DFT results

Compound  Symmetry  Case  experiment  Method  Remark  Result
L12 Ni3Pd  Pm-3m  -  -  MACE-MPA-0 (machine-learned potential)  -  incompressibility 193 GPa
monoclinic Ge$_3$Si$_6$C  Cm  under uniaxial strain of +3% in the [001] direction  -  hybrid DFT (HSE06)  -  calculated band gap 0.56 eV
SiP  R3m  at 2 GPa  -  r2SCAN+D3(BJ)  -  volumetric change -5.006 %
tetragonal PdNi$_2$Ga  P4/mmm  biaxially strained by -1.6% in the (110) plane  -  hybrid DFT (HSE06)  doubtful: it relaxed to a cell whose proportions differ from the given one's by over 8%  calculated band gap 0.00 eV
orthorhombic Zr$_2$TiNb$_6$  Fmmm  at p = 9 GPa  -  PET-MAD-S 1.6 (machine-learned potential)  -  mean atomic volume 17.8 Å³/atom
tetragonal ScGaAlN$_3$  I4mm  at p = 5 GPa  -  hybrid DFT (HSE06)  -  calculated band gap 1.94 eV
K2Li2TeSe  Pmc21  -  -  WC  -  hole conductivity effective mass (directional harmonic mean) 0.656 m_0
monoclinic SiO$_2$ (silica)  C2  under uniaxial strain of -1.5% in the [100] direction  unstrained SiO2 (phase not stated): static permittivity 3.9  DFT (r2SCAN)  -  static relative permittivity 3.3
Ni4MnGe3  Im-3m  -  -  DFT (r2SCAN)  not the ground state  mean atomic volume 12.2 Å³/atom
cubic Nb$_6$IrAl  Pm$\bar{3}$  -  -  hybrid DFT (HSE06)  -  enthalpy of formation -0.42 eV/atom
CaAl2C2  P-3m1  -  -  r2SCAN+SOC  -  mean atomic volume 13.0 Å³/atom
tetragonal NaAg$_4$Cl$_5$  I4/mmm  under uniaxial strain of +0.75% in the [001] direction  -  GFN1-xTB (tight binding)  -  mean atomic volume 21.3 Å³/atom
rhombohedral Ag$_2$InSnSb$_2$  R3m  -  -  DFT (PBEsol)  -  electronic DOS in a window of about ±0.2 eV centered on the Fermi energy 0.429 states/eV per atom; G$_{Hill}$ 7.73 GPa; VRH Young's modulus 22.31 GPa; C$_{11}$ 80.40 GPa; C$_{12}$ 62.12 GPa; C$_{13}$ 62.89 GPa
cubic NbRhPb  F$\bar{4}$3m  -  -  DFT (PBEsol)  -  incompressibility 160 GPa
orthorhombic Sc$_2$IrNi  Cmmm  -  -  DFT (r2SCAN)  -  electronic DOS in a window of about ±0.4 eV centered on the Fermi energy 0.504 states/eV per atom; max. Γ phonon freq. (computed cell) 333.4 cm-1
rhombohedral Sc$_2$In$_2$GaN$_5$  R$\bar{3}$m  -  -  DFT (r2SCAN)  -  lowest zone-centre optic mode frequency (negative when imaginary) 77.34 cm-1; mean high-frequency relative permittivity 8.302; long-wavelength index of refraction (isotropic average) 2.881; birefringence Δn (n$_e$ − n$_o$) -0.056
cubic Rb$_2$AgAsF$_6$  Fm$\bar{3}$m  constrained to the Rb$_2$NaAsF$_6$ lattice  -  N12  without LO-TO splitting  maximum zone-center phonon frequency (no LO-TO splitting) 507 cm-1
orthorhombic Sc$_2$ZrS$_4$  Cmmm  -  -  DFT (r2SCAN)  -  enthalpy of formation -2.11 eV/atom
trigonal SnIn$_4$S$_7$  P$\bar{3}$m1  -  -  DFT (LDA)  -  enthalpy of formation -0.63 eV/atom
monoclinic TlAu$_2$Sb  Pm  -  -  r2SCAN+D3(BJ)  doubtful  average v$_F$ 9.450 10⁵ m/s
tetragonal Li$_2$InGaSe$_4$  I$\bar{4}$  -  -  PET-OMat-S (machine-learned potential)  -  G$_{Hill}$ 16.22 GPa; VRH Young's modulus 41.81 GPa; C$_{11}$ 46.29 GPa; C$_{12}$ 23.20 GPa; C$_{13}$ 27.58 GPa; C$_{33}$ 49.03 GPa
triclinic MgGaAlSeS$_2$Te  P1  biaxially strained by +0.8% in the (001) plane  -  DFT (r2SCAN)  -  static relative permittivity 8.3
KAuSe2  P4/mbm  -  highest zone-centre phonon 231 cm⁻¹ (far-infrared absorption)  DFT (PBEsol)  without LO-TO splitting  maximum zone-center phonon frequency (no LO-TO splitting) 227 cm-1
Ti3In  I4/mmm  +2% uniaxial strain along [001]  -  v2-sregTM  -  electronic DOS in a window of about ±0.2 eV centered on the Fermi energy 0.913 states/eV per atom; average v$_F$ 2.485 10⁵ m/s